- V2GeC (P63/mmc): rev-vdW-DF2 cell length a 2.996 angstrom, c-axis length 12.103 angstrom; vs measured: a = 3, c = 12.25 Å (MAX phase)
- KInSe2 (No. 15): r2SCAN+D4 cell length a 11.491 angstrom, unit-cell edge length b 11.484 angstrom, c-axis length 15.635 angstrom, lattice parameter β 100.81 degrees
- rock-salt LiCl (Fm-3m): HSE06 cell length a 5.113 angstrom; vs measured: a = 5.144 Å (NaCl structure)
- filled skutterudite PrRu4P12: r2SCANh cell length a 8.052 angstrom; vs measured: a = 8.052 Å (filled skutterudite)
- cubic Laves phase LuAl2 (Fd-3m): SCAN cell length a 7.683 angstrom; vs measured: a = 7.744 Å (powder XRD)
- zinc-blende CuBr: r2SCANh cell length a 5.670 angstrom; vs measured: a = 5.681 Å (zinc blende)
- YGa2 (No. 191): HSE06 cell length a 4.193 angstrom, c-axis length 4.135 angstrom; vs measured: a = 4.2, c = 4.1 Å
- Ba3Ta2Se9 (No. 14): HSEsol cell length a 7.285 angstrom, unit-cell edge length b 12.375 angstrom, c-axis length 17.505 angstrom, lattice parameter β 97.50 degrees; vs measured: a = 7.358, b = 12.374, c = 17.593 Å (monoclinic Ba3TM2Se9 type, 273 K, single-crystal XRD, on the paper's own axes)
- Eu2O2(SO4) (No. 15): HSE06+D3 cell length a 13.693 angstrom, unit-cell edge length b 4.147 angstrom, c-axis length 8.033 angstrom, lattice parameter β 107.42 degrees
- monoclinic ZnAs2: RPBE cell length a 9.498 angstrom, unit-cell edge length b 7.883 angstrom, c-axis length 8.234 angstrom, lattice parameter β 102.53 degrees; vs measured: a = 9.287, b = 7.691, c = 8.01 Å (X-ray diffraction, on the paper's own axes)
- Li2In2SiSe6 (No. 9): RPBE cell length a 13.097 angstrom, unit-cell edge length b 7.714 angstrom, c-axis length 13.041 angstrom, lattice parameter β 109.42 degrees; vs measured: a = 12.621, b = 7.379, c = 12.58 Å (single crystal, 296 K, single-crystal diffraction, on the paper's own axes)
- La2Hf2O7 pyrochlore: SCAN cell length a 10.739 angstrom; vs measured: a = 10.792 Å (polycrystal, 295 K, synchrotron X-ray diffraction)
- chalcopyrite ZnSnP2 (I-42d): r2SCAN+D3 cell length a 5.623 angstrom, c-axis length 11.263 angstrom; vs measured: a = 5.65, c = 11.3 Å (chalcopyrite, 298 K)
- GdSi (No. 62): B3LYP cell length a 8.090 angstrom, unit-cell edge length b 3.908 angstrom, c-axis length 5.819 angstrom; vs measured: a = 7.973, b = 3.858, c = 5.753 Å (diffraction, on the paper's own axes)
- rock-salt RbI (No. 225): vdW-DF3-opt2 cell length a 7.277 angstrom; vs measured: a = 7.3 Å
- RbPSe6 (No. 29): vdW-DF2 cell length a 12.550 angstrom, unit-cell edge length b 7.020 angstrom, c-axis length 11.837 angstrom; vs measured: a = 11.776, b = 6.858, c = 11.46 Å (293 K, diffraction, on the paper's own axes)
- Rb4Ge(P2Se6)2 (No. 29): r2SCAN+rVV10 cell length a 14.108 angstrom, unit-cell edge length b 7.304 angstrom, c-axis length 24.288 angstrom; vs measured: a = 14.188, b = 7.357, c = 24.291 Å (293 K, diffraction, on the paper's own axes)
- NbAu2 (No. 191): HSEsol cell length a 4.618 angstrom, c-axis length 2.703 angstrom; vs measured: a = 4.61, c = 2.72 Å (diffraction)
- CaC2-type LuC2: PBE cell length a 3.578 angstrom, c-axis length 6.051 angstrom; vs measured: a = 3.563, c = 5.964 Å (diffraction)
- Ag4V2O7 (No. 61): BLYP (remark: it relaxed far from the starting structure) cell length a 12.077 angstrom, unit-cell edge length b 16.903 angstrom, c-axis length 19.291 angstrom
- Zn3P2S8 (No. 118): PBE cell length a 7.908 angstrom, c-axis length 9.201 angstrom; vs measured: a = 7.823, c = 9.053 Å (diffraction)
- β-BeI2: rVV10 cell length a 12.173 angstrom, c-axis length 21.506 angstrom; vs measured: a = 12.19, c = 21.325 Å (diffraction)
- KInS2 (C2/c): PBEsol cell length a 10.989 angstrom, unit-cell edge length b 10.980 angstrom, c-axis length 15.033 angstrom, lattice parameter β 101.46 degrees
- ZnB12O14(OH)10 (P21/c): PBE cell length a 11.722 angstrom, c-axis length 8.790 angstrom, lattice parameter β 101.89 degrees